{"compound": "ordered HgSe0.75S0.25", "space_group": "#160", "method": "r²SCAN", "formation energy [eV atom⁻¹]": -0.24}
{"compound": "hexagonal delafossite ScCuO2", "method": "r²SCAN", "formation energy [eV atom⁻¹]": -2.60}
{"compound": "Zn2HgSeS2", "space_group": "#36", "method": "r2SCAN+rVV10", "formation energy [eV atom⁻¹]": -0.69}
{"compound": "hexagonal Ga2S3", "space_group": "P61", "method": "r2SCANh", "formation energy [eV atom⁻¹]": -0.84, "expt.": "Ga2S3 (Cc): formation enthalpy = -516 kJ/mol (298 K, thermochemical tables)"}